Simulation summary

| formula | symmetry | case | expt. | method | remark | result |
|---|---|---|---|---|---|---|
| Pt7In3 | P-1 | Ni substituting for Pt (site 1 of 4), 1 in 21 | - | r²SCAN | - | length of lattice vector a 4.060 Å; cell length b 5.711 Å; lattice constant c 7.545 Å; average distance from the dopant site to its 12 nearest neighbors 2.804 Å; atomic volume change ΔΩ/Ω$_{0}$ -0.806 % |
| Na2CaSnBr6 | R3, #146 | - | - | r²SCAN | - | length of lattice vector a 7.407 Å; lattice constant c 20.06 Å |
| Al8P2As3Sb3 | Cm | - | - | r²SCAN | - | length of lattice vector a 26.91 Å; cell length b 4.110 Å; lattice constant c 7.122 Å |
| Ba3MgAg2 | P4/mmm | Cu substituting for Ag, 1 in 8 | - | r²SCAN | - | length of lattice vector a 4.106 Å; lattice constant c 12.87 Å; average distance from the dopant site to its 8 nearest neighbors 3.489 Å; atomic volume change ΔΩ/Ω$_{0}$ -0.891 % |
| cubic RuTaBa$_{2}$O$_{6}$ | Fm$\bar{3}$m | niobium-on-tantalum substitution, 1/4 substitution | - | r²SCAN | - | length of lattice vector a 8.106 Å; average distance from the dopant site to its 6 nearest neighbors 2.003 Å; atomic volume change ΔΩ/Ω$_{0}$ -0.037 % |
| trigonal AgScP$_{2}$Se$_{6}$ | P$\bar{3}$1c | - | a = 6.463, c = 13.349 Å (298 K, powder X-ray diffraction) | HSE06+D3 | - | length of lattice vector a 6.474 Å; lattice constant c 13.72 Å; mass density 4.592 g/cm³; mean NN distance 2.310 Å; mean interlayer distance 6.861 Å |
| trigonal SnGeSe$_{3}$ | P$\bar{3}$1m | - | - | r2SCAN+rVV10 | - | length of lattice vector a 6.675 Å; mass density 5.469 g/cm³; mean NN distance 2.468 Å; mean interlayer distance 6.740 Å |
| tetragonal NiPt$_{3}$Co$_{2}$ | P4/mmm | iron-on-cobalt substitution (site 1 of 3), 6.25% Fe-doped | - | r²SCAN | - | length of lattice vector a 2.690 Å; lattice constant c 22.02 Å; average distance from the dopant site to its 12 nearest neighbors 2.661 Å; atomic volume change ΔΩ/Ω$_{0}$ 0.150 % |
| Rb3KAg2Sb2 | #6 | Ge_Sb (site 2 of 2), 1/8 substitution | - | r²SCAN | - | length of lattice vector a 6.715 Å; cell length b 6.457 Å; lattice constant c 7.008 Å; average distance from the dopant site to its 2 nearest neighbors 2.550 Å; atomic volume change ΔΩ/Ω$_{0}$ -0.849 % |
| tetragonal GaAu$_{2}$La$_{2}$ | P4/mbm | yttrium-on-lanthanum substitution, 1/12 substitution | - | r²SCAN | - | length of lattice vector a 8.016 Å; lattice constant c 3.977 Å; average distance from the dopant site to its 10 nearest neighbors 3.202 Å; atomic volume change ΔΩ/Ω$_{0}$ -1.066 % |
| orthorhombic GaCu$_{2}$Y$_{2}$ | Cmmm | - | - | r²SCAN | - | length of lattice vector a 4.066 Å; cell length b 13.52 Å; lattice constant c 3.624 Å; mass density 6.245 g/cm³; mean NN distance 2.682 Å; min. internuclear distance 2.466 Å |
| Cd2HgS2Te | I-4m2 | - | - | r²SCAN | - | length of lattice vector a 4.355 Å; lattice constant c 18.11 Å |
| monoclinic ZrBaAs$_{2}$O$_{8}$ | C2/m | yttrium-on-barium substitution, 1/4 substitution | - | r²SCAN | - | length of lattice vector a 8.566 Å; cell length b 5.631 Å; lattice constant c 7.671 Å; average distance from the dopant site to its 6 nearest neighbors 2.383 Å; atomic volume change ΔΩ/Ω$_{0}$ -3.937 % |
| wadsleyite-type zinc silicate | - | gallium-on-zinc substitution (site 2 of 3), 1/8 substitution | - | r²SCAN | - | length of lattice vector a 5.747 Å; cell length b 11.55 Å; lattice constant c 8.493 Å; average distance from the dopant site to its 6 nearest neighbors 2.088 Å; atomic volume change ΔΩ/Ω$_{0}$ 1.929 % |
| GaAl3Sb4 | Cc | - | - | r²SCAN | - | length of lattice vector a 8.727 Å; cell length b 17.44 Å; lattice constant c 7.551 Å |
| hexagonal PdPt$_{3}$CaB | P6/mmm | - | - | r²SCAN | - | length of lattice vector a 5.444 Å; lattice constant c 7.570 Å |
| LaCu3Ni2 | P6/mmm | - | - | r²SCAN | - | length of lattice vector a 5.010 Å; lattice constant c 4.054 Å; mass density 8.420 g/cm³; mean NN distance 2.557 Å; average distance from Cu to its 8 nearest neighbors 2.498 Å |
| Ba2MnB2O6 | C2/m | - | - | HSE06 | not the ground state | length of lattice vector a 9.511 Å; cell length b 5.324 Å; lattice constant c 6.460 Å; mass density 5.162 g/cm³; mean NN distance 1.699 Å; conventional unit cell angle β 118.4 degrees |
| rhombohedral Sc$_{6}$TeO$_{12}$ | R$\bar{3}$ | lead-on-scandium substitution, 1/12 substitution | - | HSE06 | - | length of lattice vector a 9.304 Å; lattice constant c 8.805 Å; average distance from the dopant site to its 6 nearest neighbors 2.297 Å; atomic volume change ΔΩ/Ω$_{0}$ 2.458 % |
| tetragonal BeTe (beryllium telluride) | P4$_{2}$/mnm | - | - | r²SCAN | - | length of lattice vector a 6.883 Å; lattice constant c 4.012 Å |
| monoclinic Al$_{3}$GaInN$_{5}$ | Cm | silicon-on-aluminum substitution (site 2 of 3), 1/9 substitution | - | r²SCAN | - | length of lattice vector a 10.55 Å; cell length b 3.176 Å; lattice constant c 7.864 Å; average distance from the dopant site to its 4 nearest neighbors 1.787 Å; atomic volume change ΔΩ/Ω$_{0}$ -0.103 % |
| orthorhombic CdRb$_{2}$FCl$_{3}$ | Immm | barium-on-rubidium substitution, 1/10 substitution | - | r²SCAN | - | length of lattice vector a 4.431 Å; cell length b 5.204 Å; lattice constant c 16.90 Å; average distance from the dopant site to its 9 nearest neighbors 3.139 Å; atomic volume change ΔΩ/Ω$_{0}$ 0.859 % |
| Cd5ZnS5Te | Cm | - | - | r²SCAN | - | length of lattice vector a 15.46 Å; cell length b 4.171 Å; lattice constant c 9.946 Å |
| IrAlF6 | R-3 | - | - | HSE06 | - | length of lattice vector a 4.992 Å; lattice constant c 13.13 Å |